Task: estimate the r²SCAN result for intermetallic V₅Mn₂Zn₃ [P4/nmm].
Answer: calculated density 6.73 g/cm³, decomposition energy ΔEd (compound minus competing phases) 93 meV atom⁻¹, E_coh per atom 3.47 eV per atom and electronic DOS g(EF) 0.65 per eV per atom

Q: What does HSE06+D3 give for (C₂H₅ON)(As₄O₆) [P-1]?
A: The volume is 13.3 Å3/atom.

Task: estimate the r2SCAN+rVV10 result for SnPb₃AuKRbCs [Pmn2₁].
Answer: G-modulus 8 GPa and elastic modulus 22 GPa

Q: What does r²SCAN give for the yttrium indium nitride YIn₂N₃ [P-3m1]?
A: The calculated density is 7.52 g/cm³, the decomposition energy ΔEd (compound minus competing phases) is 114 meV atom⁻¹ and the E_coh per atom is 4.49 eV per atom.

Task: estimate the r²SCAN result for the aluminum titanium tantalum nitride AlTiTaN₄ [Pnma].
Answer: calculated density 7.69 g/cm³, decomposition energy ΔEd (compound minus competing phases) 217 meV atom⁻¹, E_coh per atom 6.36 eV per atom and electronic DOS g(EF) 0.02 per eV per atom

Q: What does derived from DFT (r2SCAN) give for Rb6As2TeSe3S4 [Cm]?
A: The band gap of the r2SCAN starting point for G0W0 is 1.75 eV.

Experimentally, NaNiF3 (Cmcm) has a volume of 11.26 Å³/atom (293 K, diffraction).
Task: estimate the r²SCAN result for NaNiF3 [Cmcm].
Answer: volume 11.0 Å3/atom

Task: estimate the r²SCAN result for the titanium iron ruthenium boride Ti₂FeRu₅B₂ [P4/mbm].
Answer: calculated density 9.14 g/cm³, decomposition energy ΔEd (compound minus competing phases) -21 meV atom⁻¹, E_coh per atom 6.33 eV per atom and electronic DOS g(EF) 0.48 per eV per atom

Q: What does GGA-PBEsol give for Y2MgCo5Ni4 [R3m] (remark: the magnetic order is undecided)?
A: The maximum atomic magnetic moment μ_max is 1.45 μ_B, the spontaneous magnetization is 0.00 T, the absolute DOS spin polarization at EF is 0.00 % and the E(lowest non-FM order) − E(FM) is -3 meV per magnetic atom.

Q: What does r²SCAN give for the vanadium iron boride V₁₄Fe₃B₂ [Cmmm]?
A: The calculated bandgap is 0.00 eV.

Q: What does r²SCAN give for the strontium aluminum ruthenium oxide Sr₂AlRuO₆ [Fm-3m]?
A: The net moment per magnetic atom from an unconstrained noncollinear calculation is 0.00 μ_B.

Task: estimate the r²SCAN result for V₂Sc₂Ba₃As₂O₅ [I4/mmm].
Answer: maximum atomic magnetic moment μ_max 1.76 μ_B, spontaneous magnetization 0.00 T and E(lowest non-FM order) − E(FM) -78 meV per magnetic atom

Task: estimate the rev-vdW-DF2 result for Cu₅La₁₂Si₃BSe₁₂S₁₆ [P1].
Answer: formation enthalpy -1.57 eV per atom

Task: estimate the PBEsol+DMFT at 600 K with a fixed double counting, paramagnetic result for intermetallic ThTcCo [Imma] (double counting: fixed, kelvin: 600).
Answer: paramagnetic DMFT band gap 0.0 eV, effective mass enhancement from dynamical mean-field theory 1.60, Sommerfeld coefficient γ per formula unit from DMFT 15.8 mJ/(mol K²), largest dynamically screened local magnetic moment along a single axis in the paramagnetic phase (DMFT) 0.50 μ_B and largest single-axis instantaneous local moment from dynamical mean-field theory 1.74 μ_B

Task: estimate the r2SCAN+rVV10 result for Nb5Se8 [C2/m].
Answer: maximum atomic magnetic moment μ_max 0.88 μ_B, spontaneous magnetization 0.00 T, absolute DOS spin polarization at EF 0.00 % and E(lowest non-FM order) − E(FM) -75 meV per magnetic atom

Task: estimate the r²SCAN result for ScWGe2 [P21/m].
Answer: calculated density 9.20 g/cm³, decomposition energy ΔEd (compound minus competing phases) 267 meV atom⁻¹, E_coh per atom 5.12 eV per atom and electronic DOS g(EF) 0.35 per eV per atom

Q: What does r²SCAN give for intermetallic V₂Co₃RhGa₂ [Pn-3m]?
A: The maximum atomic magnetic moment μ_max is 1.26 μ_B, the spontaneous magnetization is 0.47 T, the absolute DOS spin polarization at EF is 100 % and the E(lowest non-FM order) − E(FM) is 71 meV per magnetic atom.

Task: estimate the r2SCAN+rVV10 result for the zinc beryllium selenide ZnBe₂Se₃ [I-4m2].
Answer: calculated density 4.72 g/cm³, decomposition energy ΔEd (compound minus competing phases) 24 meV atom⁻¹ and E_coh per atom 3.81 eV per atom

When CoO (Fm-3m) is measured, the formation enthalpy is -237.9 kJ/mol, or -1.233 eV/atom.
Q: What does r2SCAN+U give for hexagonal CoO?
A: The formation enthalpy is -1.23 eV per atom.

Task: estimate the HSE06 result for the vanadium rhenium oxide V₂ReO₇ [Pa-3].
Answer: maximum atomic magnetic moment μ_max 1.23 μ_B and spontaneous magnetization 0.00 T

Task: estimate the r²SCAN result for intermetallic DyPtAu [Cmcm].
Answer: G-modulus 38 GPa and elastic modulus 103 GPa

Task: estimate the r²SCAN result for Al₃O₃N [R-3m].
Answer: formation enthalpy -2.77 eV per atom

Q: What does HSE06 give for HgGaF5 [C2/c]?
A: The calculated bandgap is 4.40 eV.

Q: What does r2SCAN+rVV10 give for CuLa₄P₄O [Cm]?
A: The calculated minimum direct energy gap is 0.40 eV.

Task: estimate the r²SCAN result for Ti2ReCo [Fm-3m].
Answer: volume 14.1 Å3/atom

Task: estimate the r²SCAN result for the manganese ruthenium copper arsenide MnRuCu₃As [P4/nmm] (remark: the magnetic order is undecided).
Answer: net magnetization 0.70 μB per atom

Q: What does r2SCAN+rVV10 give for the iron nickel antimonide Fe₃Ni₃Sb₄ [Pm]?
A: The decomposition energy ΔEd (compound minus competing phases) is 18 meV atom⁻¹ and the electronic DOS g(EF) is 0.49 per eV per atom.

Task: estimate the r²SCAN result for ScGeNbO6 [P42nm].
Answer: volume 11.0 Å3/atom

Q: What does r²SCAN give for intermetallic SrCaSn [Pnma]?
A: The formation enthalpy is -0.81 eV per atom.

Task: estimate the r²SCAN result for the gallium ruthenium niobium oxide GaRuNbO₆ [P4₂nm].
Answer: maximum atomic magnetic moment μ_max 1.11 μ_B, spontaneous magnetization 0.00 T and E(lowest non-FM order) − E(FM) -15 meV per magnetic atom

Q: What does r²SCAN give for the lanthanum niobium germanide La₃Nb₂Ge₂ [Pmma]?
A: The net magnetization is 0.00 μB per atom.

Task: estimate the r²SCAN result for the zinc titanium nitride ZnTi₅N₆ [C2/m].
Answer: calculated density 5.64 g/cm³, decomposition energy ΔEd (compound minus competing phases) 56 meV atom⁻¹, E_coh per atom 6.08 eV per atom and electronic DOS g(EF) 0.36 per eV per atom